{"compound": "MgMoF₈", "space_group": "P2/c", "method": "HSE06+D3", "energy of formation [eV per atom]": -2.8}
{"compound": "LaBiCdO₂F₄", "space_group": "I4mm", "method": "r²SCAN+rVV10", "energy of formation [eV per atom]": -2.7}
{"compound": "YZn2MoO6", "space_group": "P-1", "method": "r²SCAN", "net moment [μB per atom]": 0.0}
{"compound": "ZrRu₂O₇", "space_group": "Cmmm", "method": "r²SCAN+rVV10", "volume [Å³ per atom]": 12}
{"compound": "Cu₂HgBeO₅", "space_group": "P2₁/m", "method": "r²SCAN+rVV10", "computed band gap [eV]": 0.5}
{"compound": "MnWO₃(SeO₄)", "space_group": "P2₁/c", "method": "HSE06+D3", "computed band gap [eV]": 2.2}
{"compound": "Ga₂WN₄", "space_group": "P3m1", "method": "r²SCAN", "net moment [μB per atom]": 0.0}
{"compound": "Ni3GeS5", "space_group": "P-3m1", "method": "r²SCAN+rVV10", "net moment [μB per atom]": 0.2}
{"compound": "ordoñezite (zinc antimonate)", "method": "the RPA on the volume (on r²SCAN's orbitals)", "volume by the RPA [Å³ per atom]": 11.29, "lab value": "volume = 11.19 Å³/atom (diffraction)"}
{"compound": "Na₂Mg₃Pb₂", "space_group": "Ibam", "system": "element: Mg, hole: whole", "method": "r²SCAN, with a whole hole", "first inflection of the Mg K edge with a whole hole [eV]": 1304.2, "first peak of the Mg K edge with a whole hole [eV]": 1306.4, "cross-section at the first peak of the Mg K edge with a whole hole [Mb]": 0.227, "tallest peak of the Mg K edge with a whole hole [eV]": 1306.4}
{"compound": "MnAs₂O₆", "space_group": "P3̄1m", "system": "(101̄1) surface", "method": "r²SCAN", "surface energy [J/m²]": 0.9}
{"compound": "NiPd3Cu2", "space_group": "Cmmm", "method": "GGA-PBEsol", "net moment [μB per atom]": 0.2}
{"compound": "La₅YGe₄", "space_group": "P1", "method": "r²SCAN", "energy of formation [eV per atom]": -0.9}
{"compound": "Ag₂CuO(SeO₃)", "space_group": "P1̄", "method": "r²SCAN+rVV10", "remark": "the magnetic order is undecided", "largest atomic moment [μB]": 0.57, "magnetisation [T]": 0.05, "size of the spin polarisation at Fermi level [%]": 100, "lead of parallel spins over the best other order [meV per magnetic atom]": 2}
{"compound": "TiPdSb", "space_group": "F4̄3m", "method": "r²SCAN", "computed band gap [eV]": 0.0}
{"compound": "CuWNO₆", "space_group": "P1̄", "method": "r²SCAN+rVV10", "largest atomic moment [μB]": 0.66, "magnetisation [T]": 0.00, "lead of parallel spins over the best other order [meV per magnetic atom]": -10}